Computed values

We ran MACE-MPA-0 (machine-learned potential) on wurtzite InAs (P63mc) and found that its atomic volume is 29.7 Å³/atom. Experimentally, InAs (F-43m) has a volume of 27.79 Å³/atom (diffraction).

When cubic Al$_2$CoRu (Fm$\bar{3}$m) (-1.6% axial strain in the [111] direction) is calculated with PET-OMat-S (machine-learned potential), the atomic volume is 12.5 Å³/atom.

When cubic perovskite rubidium manganese fluoride is calculated with PBE+U, the atomic volume is 16.0 Å³/atom.

We ran PBEsol on trigonal Zn$_2$CdMgO$_4$ (P3m1) and found that its atomic volume is 12.9 Å³/atom.

We ran PBEsol on In2Ge2O7 (Fd-3m) (+2.4% biaxial strain in the (001) plane) and found that its atomic volume is 10.9 Å³/atom. Measurements on unstrained In2Ge2O7 (C2/m) find a volume of 12.73 Å³/atom (300 K, diffraction).

When monoclinic SnCdPbTe$_3$ (Cm) (+3% axial strain in the [100] direction) is calculated with PBE, the atomic volume is 33.9 Å³/atom.

When HfNbO4 (R-3m) (-2% biaxial strain in the (0001) plane) is calculated with PBEsol, the atomic volume is 10.2 Å³/atom.

When monoclinic Pt$_5$Mo (Cm) ((001) plane strained biaxially by +2%) is calculated with MACE-MPA-0 (machine-learned potential), the atomic volume is 15.9 Å³/atom.

When rhombohedral Fe$_2$BiTiO$_6$ (R3) is calculated with CHGNet 0.3.0 (machine-learned potential), the atomic volume is 12.1 Å³/atom.

We ran PBEsol+D3 on orthorhombic GaIn$_3$PSb$_3$ (Pmm2) and found that its atomic volume is 30.6 Å³/atom.

We ran PBEsol on Zr2InC MAX phase (P63/mmc) (+2% biaxial strain in the (0001) plane) and found that its atomic volume is 18.5 Å³/atom.

We ran Stillinger-Weber (force field) on Cd3ZnS3Se (P3m1) and found that its atomic volume is 24.2 Å³/atom.

When Ti4TaW3C4 (Cm) (+1% biaxial strain in the (001) plane) is calculated with PBEsol, the atomic volume is 12.7 Å³/atom.

When tetragonal SnHf$_2$SiO$_8$ (I$\bar{4}$m2) ((001) plane strained biaxially by -3%) is calculated with PET-OMAD-S (machine-learned potential), the atomic volume is 11.4 Å³/atom.

When tetragonal Co$_5$Fe$_2$ (I4/mmm) is calculated with PET-OMat-S (machine-learned potential), the atomic volume is 11.1 Å³/atom.

When orthorhombic TiLaNO$_2$ (I2$_1$2$_1$2$_1$) is calculated with PBE, the atomic volume is 12.5 Å³/atom.